Computed values

fluorite-type scandium dihydride [Fm-3m], +3% biaxial strain parallel to (001) | PET-OMAD-S (machine-learned potential) | lowest optical phonon frequency at Γ (imaginary shown as negative) 995.9 cm-1
GeSi5 [P3m1], -1% [0001] uniaxial strain | DFT (LDA) | me* 0.27 m_e
Sn5MgO6 [P4mm], at 4 GPa | r²SCAN+D3(BJ) | dilatation ΔV/V -9.474 %
HfZr3O8 [P-4m2] | HSE06@PBE | calculated Eg 6.14 eV
Pb2ZrTiO6 [P4mm], -2.4% biaxial strain in the (100) plane | DFT-PBEsol | ΔE vs. the undeformed cell 11.72 meV per atom | ⟨σ∥⟩ (tension positive) -6.172 GPa
Pb3HfZr2O9 [Cmmm] | DFT (LDA) | mass per unit volume 9.018 g cm⁻³ | mean NN distance 2.162 Å | lattice parameter along the a axis 5.796 Å | lattice parameter b 17.54 Å | length of lattice vector c 4.081 Å | mean Zr-site bond distance (CN = 6) 2.059 Å
cubic strontium titanium oxide, (111) in-plane biaxial strain of -4.5%, no out-of-plane cell relaxation | GLLB-SC | me* 0.66 m_e [experiment: SrTiO3 (Pm-3m): electron mass = 1.5 mₑ (a cyclotron mass, at a low temperature, by quantum oscillations, on electron-doped single crystals)]
TiMoNi2Si4 [P2/m] | MACE-MPA-0 (machine-learned potential) (remark: without LO-TO splitting) | maximum zone-center phonon frequency (no LO-TO splitting) 397 cm-1
C15 TiCo2 [Fd-3m] | LDA (VWN) | DOS near EF (about ±0.2 eV) 1.451 states/eV per atom | largest on-site spin moment 0.000 μ_B
α-cesium chloride [Pm-3m], at 1 GPa | HSE06@PBE | calculated lowest direct band-gap energy E_dir 6.578 eV [experiment: CsCl (Pm-3m) at ambient pressure: band gap = 8.3 eV]
NaGe5 [P-421m], -1% [110] uniaxial strain | DFT-r2SCAN | lattice parameter along the a axis 5.593 Å | length of lattice vector c 7.868 Å | mass per unit volume 5.212 g cm⁻³ | mean NN distance 2.534 Å | minimum first-shell distance around Na 2.734 Å | maximum first-shell Na–neighbour separation r_max 3.270 Å
Ge4S2SeTe [Pm], -2% uniaxial strain along [100] | rev-vdW-DF2 | ΔE vs. the undeformed cell 0.737 meV per atom | σ_uniaxial (tensile > 0) -0.444 GPa
wurtzite indium(III) nitride [P63mc] | PBEsol+D3(BJ) (remark: without LO-TO splitting) | maximum zone-center phonon frequency (no LO-TO splitting) 580 cm-1 [experiment: InN (F-43m): highest zone-centre phonon = 457 cm⁻¹ (film, Raman scattering)]
RhPtCu6 [P-6m2] | SevenNet-l3i5 (machine-learned potential) | shear modulus (VRH average) 42.82 GPa | Young's modulus (Voigt–Reuss–Hill average) 118.6 GPa | elastic constant C11 232.5 GPa | elastic constant C12 163.3 GPa | elastic constant C13 118.4 GPa | elastic constant C33 272.6 GPa
ZrVMo2Si4 [Pmm2], same cell size and shape as ZrTiMo2Si4 | DFT-PBE | mean NN distance 2.589 Å | mean V-site bond distance (CN = 12) 2.852 Å
ZrSnSe4 [P-3m1], same cell size and shape as ZrSnS4 | rVV10 (remark: without LO-TO splitting) | maximum zone-center phonon frequency (no LO-TO splitting) 261 cm-1
GeZn2O3 [C2] | DFT-PBE | me* 0.81 m_e
MgZn2O3 [C2] | DFT-PBE | mean atomic volume 12.4 Å^3/atom
CdP2 (cadmium diphosphide) [I4122], same cell size and shape as CdAs2 | DFT-PBEsol | mean NN distance 2.396 Å | mean P-site bond distance (CN = 4) 2.477 Å
NiCu2AuSn2 [I4mm] | DFT-PBE | DOS near EF (about ±0.2 eV) 0.360 states/eV per atom
Co3Pd [R-3m], -1% biaxial strain parallel to (0001) | DFT-PBEsol | mean atomic volume 11.5 Å^3/atom
K3Na3Bi2 [P-6m2] | DFT-r2SCAN | lattice parameter along the a axis 5.839 Å | length of lattice vector c 10.36 Å | mass per unit volume 3.280 g cm⁻³ | mean NN distance 3.402 Å
cubic Ba2BiTaO6, +1% [111] uniaxial strain | DFT-PBEsol | mean atomic volume 15.8 Å^3/atom
Li3PSeS3 [Ama2] | DFT-PBE (remark: doubtful) | me* 1.08 m_e